First-principles data

At the HSE06 hybrid DFT level, BeSO4 (space group Pc) shows a calculated smallest direct band-gap energy Eg,dir of 8.99 eV, a theoretical density of 2.44 g/cm3 and a formation energy ΔEcp relative to the most competing phases of -204 meV atom⁻¹. As measured, BeSO4 (α, tetragonal, I-4) has a density of 2.44 g/cm³. According to r2SCAN+rVV10, FeMnSbO6 (space group No. 102) has a mean atomic volume of 10.3 Å3/atom. At the r2SCAN meta-GGA level, Ta2NiC2 (space group I4/mmm) shows a theoretical density of 13.05 g/cm3, a formation energy ΔEcp relative to the most competing phases of -35 meV atom⁻¹, an atomization energy per atom of 7.74 eV atom⁻¹ and a density of states at the Fermi energy of 0.27 per eV per atom. According to r2SCAN meta-GGA, Cs3MnH5 (space group I4/mcm) has a largest atomic magnetic moment of 3.44 μ_B, a magnetisation μ0M of 0.00 T and an energy change from FM to the most stable non-FM ordering of -7 meV per magnetic atom. According to DFT (PBE), PbI2 (space group No. 65) has a formation energy of -0.59 eV atom⁻¹. Experimentally, PbI2 (P-3m1) has a formation enthalpy of -175.48 kJ/mol, or -0.60624 eV/atom (298 K). At the r2SCAN meta-GGA level, CoK2H6 (space group No. 139) shows a theoretical density of 1.87 g/cm3, a formation energy ΔEcp relative to the most competing phases of 91 meV atom⁻¹ and an atomization energy per atom of 2.43 eV atom⁻¹. At the r2SCAN meta-GGA level, LaNi2H6 (space group P6/mmm) shows a mean atomic volume of 8.4 Å3/atom. According to r2SCAN meta-GGA, PbSb2O6 (space group No. 162) has a mean atomic volume of 14.7 Å3/atom. Experiment gives it a volume of 14.49 Å³/atom (diffraction).